Calculated properties

Crystal, Symmetry, experiment, Theory, Remark, Result
CdSb2, P43212, -, r²SCAN+rVV10, -, E_f -0.02 eV/atom
CaUBr6, C2/c, -, r²SCAN+rVV10, -, zz component of the Ca electric-field-gradient tensor in its principal axis system 0.43 ×10²¹ V/m²; Ca quadrupolar asymmetry parameter ηQ 0.19; magnitude of CQ(Ca) 0.419 MHz; highest nuclear quadrupole resonance frequency of calcium 0.090 MHz
cubic MgGaBi, #216, -, r²SCAN+rVV10, -, occupation n_4s per Ga atom 1.8; mean energy of the filled gallium 4s states measured from the valence band edge -5.23 eV; occupation n_4p per Ga atom 1.9; occupation n_6s per Bi atom 1.8; mean energy of the filled bismuth 6s states measured from the valence band edge -10.80 eV; occupation n_6p per Bi atom 3.8
Nb4GaGeC2, P-6m2, -, r²SCAN, -, volume 14.4 Å³ per atom
orthorhombic Ba₃CmSe₇, #44, -, r²SCAN+rVV10, -, occupied Se 4p band center relative to the Fermi level -1.78 eV
tetragonal Ni₆InAs, #123, -, r²SCAN, -, zz component of the In electric-field-gradient tensor in its principal axis system 1.61 ×10²¹ V/m²; In quadrupolar asymmetry parameter ηQ 0.00; magnitude of CQ(In) 30.1 MHz; highest nuclear quadrupole resonance frequency of indium 5.02 MHz; zz component of the As electric-field-gradient tensor in its principal axis system -1.58 ×10²¹ V/m²; As quadrupolar asymmetry parameter ηQ 0.00
Ag2PdAuI6, P-1, -, r²SCAN+rVV10, -, volume 32.3 Å³ per atom
tetragonal Sr₂RhH₅, #107, -, HSE06, -, computed Eg^dir 1.29 eV; computed band gap including spin-orbit coupling 1.12 eV
rhombohedral Ca₄CdTe₅, #166, -, r²SCAN+rVV10, -, occupation n_4d per Cd atom 10; mean energy of the filled cadmium 4d states measured from the valence band edge -8.31 eV; occupation n_5s per Te atom 1.9; mean energy of the filled tellurium 5s states measured from the valence band edge -10.25 eV; occupation n_5p per Te atom 5.3; mean energy of the filled tellurium 5p states measured from the valence band edge -1.71 eV
rhombohedral Zr₂IrAl₃, #166, -, r²SCAN, "metallic, and in good metals electrons carry most of the heat", Pugh's ratio B/G 1.57; speed of longitudinal sound waves 6.23 km s⁻¹; vt 3.66 km s⁻¹; average sound velocity 4.05 km s⁻¹; T_Debye 469 K; minimum lattice thermal conductivity 1.1 W/m·K
La4PCl5, C2/m, -, r²SCAN+rVV10, -, occupation n_3p per Cl atom 5.3; occupied Cl 3p band center relative to the Fermi level -6.12 eV
tetragonal RbCeTa₂O₇, #123, -, r²SCAN+U, -, "unsigned on-site spin magnetic moment (Ce, w/ SOC) 0.95 μ_B"
Cs2NaAlP2, Ibam, -, r²SCAN+rVV10, -, zz component of the P electric-field-gradient tensor in its principal axis system -2.36 ×10²¹ V/m²; P quadrupolar asymmetry parameter ηQ 0.36
Ca4GeS5, I4, -, r²SCAN, -, shortest Ge–S bond length 2.39 Å; shortest Ca–S bond length 2.82 Å
hexagonal Sc₂MnAl₃, #194, -, r²SCAN, -, μ_0M_s 0.37 T; DOS spin polarization at EF 1 %
triclinic YZn₂Ga₃, #2, -, r²SCAN, -, zz component of the Y electric-field-gradient tensor in its principal axis system 2.21 ×10²¹ V/m²; Y quadrupolar asymmetry parameter ηQ 0.66
hexagonal CsNdS₂, #194, -, r²SCAN+rVV10, -, effective mass of conduction electrons within the a–b plane 0.51 m_e; electron effective mass along c 0.61 m_e
trigonal Gd₂Pd₃PtSn₂, #156, -, r²SCAN, -, Pt magnetic moment -0.04 μ_B
rhombohedral Ni₅Sb(PO₄)₆, #146, -, r²SCAN+U, -, mean Ni Bader volume 9.0 Å^3; mean Sb Bader volume 8.7 Å^3; mean P Bader volume 2.8 Å^3; mean O Bader volume 14.8 Å^3
La2NiGaSi2, Imm2, -, r²SCAN, -, unscreened plasma energy of the conduction electrons 2.73 eV; lowest principal unscreened plasma frequency 2.36 eV; lowest plasmon energy ħω_pl 13.72 eV; absorptance averaged over the solar spectrum in the opaque limit 51 %; light transmittance τv of a 10 nm layer 27 %; hyperbolic spectral bandwidth Δ(ħω) 0.00 eV
Ba3Al2P4, Pnma, -, r²SCAN+rVV10, -, m*_DOS (electrons) 1.1 m_e; effective density of states in the conduction band at 300 K 2.9e+19 cm⁻³; energy separation between the two lowest conduction bands 0.01 eV; hole effective mass 1.4 m_e; valence-band density-of-states effective mass 1.9 m_e; effective density of states for holes at T = 300 K 6.7e+19 cm⁻³
trigonal Hf₂Ni₆Al, #164, -, r²SCAN, -, computed energy gap 0.00 eV
tetragonal HoFe₂Si₂, #139, -, r²SCAN, -, "abs. cross section per particle volume (small sphere in water, 400–700 nm) 17 μm²/μm³; abs. cross section per particle volume (small sphere in water, 700–1350 nm) 6.7 μm²/μm³"
monoclinic Hf₂Ni, #12, Hf2Ni (I4/mcm): volume 17.95 Å³/atom (diffraction), r²SCAN, -, volume 18.1 Å³ per atom